- hexagonal YSi2 (space group P6/mmm): LAK volume 19.2 Å³/atom [observed: volume 17.71 Å³/atom (diffraction)]
- hexagonal Ni2Mo3O8 (space group P6_3mc): rev-vdW-DF2 volume 10.8 Å³/atom
- Heusler Pd2HfIn: PET-OMATPES (a learned potential that was trained on r2SCAN), at its own relaxed structure and not DFT's volume 17.5 Å³/atom
- w-InN: vdW-DF2 volume 17.1 Å³/atom [observed: volume 15.39 Å³/atom (diffraction)]
- YCl3 (space group C2/m): SCAN volume 31.4 Å³/atom [observed: volume 31.05 Å³/atom (diffraction)]
- Magnéli phase V5O9 (space group P-1): DFT-r2SCAN volume 10.0 Å³/atom [observed: volume 9.99 Å³/atom (diffraction)]
- orthorhombic K4Nb2S11 (space group Pca2_1): AM05 volume 27.0 Å³/atom [observed: volume 25.87 Å³/atom (293 K, diffraction)]
- YNiC2 (space group Amm2): revTPSS volume 12.0 Å³/atom
- orthorhombic OsB2 (space group Pmmn): vdW-DF3-opt2 volume 9.2 Å³/atom [observed: volume 9.18 Å³/atom (diffraction)]
- monoclinic LiBO2 (space group P2_1/c): RPBE volume 10.4 Å³/atom [observed: volume 9.26 Å³/atom (diffraction)]
- monoclinic K3Nb2AsSe11 (space group Cc): r2SCAN+D4 volume 28.0 Å³/atom [observed: volume 27.76 Å³/atom (diffraction)]
- zircon DyVO4: optB86b-vdW volume 13.3 Å³/atom [observed: volume 13.34 Å³/atom (diffraction)]
- filled skutterudite LaRu4P12: DFT-r2SCAN volume 15.5 Å³/atom
- CsCl-type NiGa: PBE+D3 volume 12.0 Å³/atom [observed: volume 12.09 Å³/atom (diffraction)]
- TiOCl (space group Pmmn): DFT-PBE volume 18.8 Å³/atom [observed: volume 17.06 Å³/atom (diffraction)]
- monoclinic AgAuTe4 (space group P2/c): r2SCAN-L volume 29.9 Å³/atom [observed: volume 27.81 Å³/atom (diffraction)]